DFT results

| Formula | Symmetry | Case | Theory | Remark | Result | lab value |
|---|---|---|---|---|---|---|
| HfO8Ti2Zr | #89 | - | SevenNet-l3i5 (machine-learned potential) | - | cell volume per atom 10.7 Å3/atom | - |
| YSc4N5 | R-3m | Si substituting for N (site 1 of 3), 1 in 15 | DFT-PBEsol | - | energy of substitution 6.47 eV | - |
| GaRu3 | #194 | - | DFT-PBEsol | - | enthalpy of formation 0.06 eV per atom | - |
| YCuCoP2 | I-4m2 | (100) surface, 3.9 Å film | DFT-PBE | doubtful | N(E) within ~0.2 eV of EF 0.406 states/eV per atom | - |
| ordered TiSi0.5Ge0.5 | #47 | - | DFT-PBE | - | N(E) within ~0.4 eV of EF 0.661 states/eV per atom | - |
| chalcopyrite silver aluminium selenide | - | - | DFT-PBE | - | lattice parameter along the a axis 6.031 Å; lattice constant c 11.12 Å | a = 5.968, c = 10.77 Å (chalcopyrite, 298 K) |
| GaAlO3 | Pmn21 | (100) surface, 9.2 Å film | DFT-PBEsol | doubtful: the cells may differ in a second way, such as a distortion that only some of them made, so their differences needn't come from the stated change | E_surf 0.94 J m-2 | - |
| indium | #194 | (0001)-oriented surface, 5.5-Å-thick slab | r²SCAN+rVV10 | - | N(E) within ~0.2 eV of EF 0.627 states/eV per atom | - |
| ordered AlSe0.5S0.5 | #156 | nanosheet, thickness 1 layer | HSE06@PBE | doubtful | E_vac − E_CBM 3.73 eV | - |
| NTiZr | #31 | (100)-oriented surface, 4.8-Å-thick slab | DFT (LDA) | - | E_surf 2.67 J m-2 | - |
| silicon clathrate VIII | - | - | DFT-HSE06 | - | calculated maximum gap around the Fermi energy 1.923 eV; calculated highest occupied to lowest unoccupied eigenvalue gap 1.923 eV | Si (diamond cubic, Fd-3m): band gap 1.12 eV (300 K, absorptance spectroscopy with Tauc analysis) |
| ordered InSe0.75S0.25 | #156 | neutral antisite Se on the S sublattice, relative to the pure elements, supercell of 32 atoms | PBE+D3 | doubtful: it includes the strain energy of another functional's geometry | energy of formation 0.19 eV | - |
| TiGeCSi | P3m1 | (11-20) surface, 3.6 Å film | DFT-PBE | - | ionization energy 3.46 eV | - |
| w-indium nitride | - | (11-20)-oriented surface, 5.4-Å-thick slab | DFT-PBE | - | ionization energy 5.19 eV | - |
| Hf2Zr3N5 | C2/m | C substituting for N (site 1 of 3), 6.67% C | DFT-PBE | - | lattice parameter along the a axis 10.77 Å; length of lattice vector b 3.235 Å; lattice constant c 7.941 Å; average nearest-neighbor distance at the 6-coordinate dopant site 2.270 Å; lattice volume change on a per-atom basis 0.550 % | - |
| GaIn2P2Sb | #156 | (11-20)-oriented surface, 8.5-Å-thick slab | WC | - | ionization energy 4.89 eV | - |